DFT results

| Compound | Symmetry | Case | experiment | Theory | Remark | Result |
|---|---|---|---|---|---|---|
| MgCoCrS4 | Imma, #74 | - | - | HISS | - | calculated largest spacing between adjacent energy levels near the Fermi level 2.200 eV; calculated HOMO-LUMO gap 2.200 eV; largest local magnetic moment (spin contribution) 2.966 μ_B |
| triclinic CaGe2O5 | - | Si on the O site (SiO) (site 1 of 5), substituted fraction x = 1/20 | - | DFT-r2SCAN | - | calculated largest spacing between adjacent energy levels near the Fermi level 1.927 eV; calculated HOMO-LUMO gap 1.927 eV |
| K2S2O5 | P2_1/m, #11 | neutral K-site vacancy (VK) (site 2 of 2), cell size N_atoms = 36 | - | HISS | - | calculated largest spacing between adjacent energy levels near the Fermi level 4.126 eV; calculated HOMO-LUMO gap 0.034 eV; total spin moment m_s of the cell 1 μ_B; largest local magnetic moment (spin contribution) 0.118 μ_B |
| BaTa2O6 | P-31m | - | BaTa2O6 (orthorhombic): band gap = 4.1 eV | DFT-HSE06 | - | calculated largest spacing between adjacent energy levels near the Fermi level 5.923 eV; calculated HOMO-LUMO gap 5.923 eV |
| Cd5S2Se2Te | P1, #1 | - | - | HSEsol | - | calculated largest spacing between adjacent energy levels near the Fermi level 1.115 eV; calculated HOMO-LUMO gap 1.115 eV |
| keatite (SiO2) | - | Ga on the Si site (GaSi) (site 1 of 2), substituted fraction x = 1/12 | undoped SiO2 (α-quartz, P3121): band gap = 8.9 eV | DFT-PBEsol | - | calculated largest spacing between adjacent energy levels near the Fermi level 5.190 eV |
| β-Al2TiO5 | - | Sn on the Ti site (SnTi), substituted fraction x = 1/6 | - | DFT-r2SCAN | - | calculated largest spacing between adjacent energy levels near the Fermi level 3.562 eV; calculated HOMO-LUMO gap 3.562 eV |
| CdZn3S2Te2 | Pm, #6 | neutral Te-on-Zn antisite (TeZn) (site 3 of 3), cell size N_atoms = 32 | - | DFT-HSE06 | - | calculated largest spacing between adjacent energy levels near the Fermi level 1.107 eV; calculated HOMO-LUMO gap 1.107 eV |
| orthorhombic BeSiN2 | - | Bi on the Si site (BiSi), substituted fraction x = 1/16 | - | DFT-HSE06 | - | calculated largest spacing between adjacent energy levels near the Fermi level 2.622 eV; calculated HOMO-LUMO gap 1.394 eV; total spin moment m_s of the cell 1 μ_B; largest local magnetic moment (spin contribution) 0.196 μ_B |
| Na2SiTeO6 | R3, #146 | Cl on the O site (ClO) (4-fold site), substituted fraction x = 1/24 | - | DFT-HSE06 | - | calculated largest spacing between adjacent energy levels near the Fermi level 2.510 eV; calculated HOMO-LUMO gap 1.212 eV; total spin moment m_s of the cell 1 μ_B; largest local magnetic moment (spin contribution) 0.158 μ_B |
| WAlO4 | C2/m, #12 | P on the O site (PO) (site 1 of 3), with 12.5% phosphorus | - | DFT-PBEsol | - | calculated largest spacing between adjacent energy levels near the Fermi level 0.395 eV; calculated HOMO-LUMO gap 0.000 eV |
| ordered Mg0.5Zn0.5Se | Cm, #8 | neutral Mg-on-Zn antisite (MgZn) (site 2 of 3), cell size N_atoms = 24 | - | DFT-PBEsol | doubtful: it relaxed to a cell whose proportions differ from the given one's by over 8% | calculated largest spacing between adjacent energy levels near the Fermi level 1.922 eV; calculated HOMO-LUMO gap 1.922 eV |
| NbOBrI2 | C2, #5 | Sn on the Nb site (SnNb), with 25% tin | - | HSE06+D3(BJ) | - | calculated largest spacing between adjacent energy levels near the Fermi level 1.310 eV; calculated HOMO-LUMO gap 0.000 eV |
| ordered In0.875Ga0.125As | I-4m2, #119 | - | - | DFT-HSE06 | - | calculated largest spacing between adjacent energy levels near the Fermi level 0.404 eV; calculated HOMO-LUMO gap 0.404 eV |
| Cs2CdI4 | P2_1/m, #11 | - | - | DFT-HSE06 | - | calculated largest spacing between adjacent energy levels near the Fermi level 3.974 eV; calculated HOMO-LUMO gap 3.974 eV |
| Pb6CdTe7 | I4/mmm | - | - | AM05 | - | calculated largest spacing between adjacent energy levels near the Fermi level 0.452 eV; calculated HOMO-LUMO gap 0.452 eV |
| Ba2CdPoO6 | Fm-3m, #225 | Cl on the O site (ClO), substituted fraction x = 1/24 | - | PBEsol+D3(BJ) | - | calculated largest spacing between adjacent energy levels near the Fermi level 1.284 eV; calculated HOMO-LUMO gap 0.000 eV |
| YSc2AlN4 | R-3m, #166 | - | - | CAM-B3LYP | - | calculated largest spacing between adjacent energy levels near the Fermi level 4.008 eV; calculated HOMO-LUMO gap 4.008 eV |
| lithium niobite (LiNbO2) | - | Na on the Li site (NaLi), with 12.5% sodium | - | TM | - | calculated largest spacing between adjacent energy levels near the Fermi level 1.717 eV; calculated HOMO-LUMO gap 1.717 eV |
| Tl5Se2I | I4/mcm, #140 | neutral Se-site vacancy (VSe), cell size N_atoms = 32 | - | DFT-HSE06 | - | calculated largest spacing between adjacent energy levels near the Fermi level 0.756 eV; calculated HOMO-LUMO gap 0.212 eV |
| zircon (ZrSiO4) | - | - | band gap = 6.5 eV (body-centred tetragonal, approximate) | r2SCAN+D3(BJ)-ATM | - | calculated largest spacing between adjacent energy levels near the Fermi level 5.267 eV; calculated HOMO-LUMO gap 5.267 eV |
| Ga5AlP2As4 | P3m1, #156 | - | - | HLE16 | - | calculated largest spacing between adjacent energy levels near the Fermi level 1.271 eV; calculated HOMO-LUMO gap 1.271 eV |
| MgCd2HgTe4 | Amm2, #38 | - | - | DD-PBE0 | - | calculated largest spacing between adjacent energy levels near the Fermi level 1.088 eV; calculated HOMO-LUMO gap 1.088 eV |
| Na3InCl6 | R3, #146 | Mg on the Na site (MgNa) (site 3 of 3), substituted fraction x = 1/9 | - | PBEsol+D3(BJ) | - | calculated largest spacing between adjacent energy levels near the Fermi level 2.186 eV; calculated HOMO-LUMO gap 0.212 eV |
| Fe2ZrO5 | Cmcm, #63 | neutral O-site vacancy (VO) (next to 2 Fe and 1 Zr), cell size N_atoms = 48 | - | DFT-PBEsol | - | calculated largest spacing between adjacent energy levels near the Fermi level 0.250 eV; calculated HOMO-LUMO gap 0.000 eV |
| Mg2CdHgTe4 | I-4, #82 | neutral Mg-site vacancy (VMg) (site 2 of 2), cell size N_atoms = 32 | - | DFT-HSE06 | - | calculated largest spacing between adjacent energy levels near the Fermi level 1.740 eV; calculated HOMO-LUMO gap 0.000 eV |
| As2S5 | Fdd2, #43 | Te on the S site (TeS) (next to 2 As), with 3.33% tellurium | undoped As2S5 (amorphous): optical gap = 2.2 eV (optical absorption edge) | DFT-PBEsol | - | calculated largest spacing between adjacent energy levels near the Fermi level 1.774 eV; calculated HOMO-LUMO gap 1.774 eV |
| chalcopyrite AgGaTe2 | - | Cr on the Ag site (CrAg), substituted fraction x = 1/8 | undoped AgGaTe2 (I-42d): band gap = 1.32 eV | DFT-r2SCAN | - | calculated largest spacing between adjacent energy levels near the Fermi level 0.237 eV; calculated HOMO-LUMO gap 0.237 eV |
| K2WO3S | C2/m, #12 | - | - | DFT (LDA) | - | calculated largest spacing between adjacent energy levels near the Fermi level 3.457 eV; calculated HOMO-LUMO gap 3.457 eV |
| ordered ZnS0.25Se0.75 | P3m1, #156 | - | - | DD-RSH-CAM | - | calculated largest spacing between adjacent energy levels near the Fermi level 3.018 eV; calculated HOMO-LUMO gap 3.018 eV |
| K2SnZrSe4 | P2/m | Hf substituting for Zr, 1 in 4 | - | DFT-HSE06 | - | calculated largest spacing between adjacent energy levels near the Fermi level 0.403 eV; calculated HOMO-LUMO gap 0.403 eV |
| In2S2Se | - | two-dimensional (2D) nanosheet | - | PBEsol+D3 | - | calculated largest spacing between adjacent energy levels near the Fermi level 0.653 eV; calculated HOMO-LUMO gap 0.653 eV |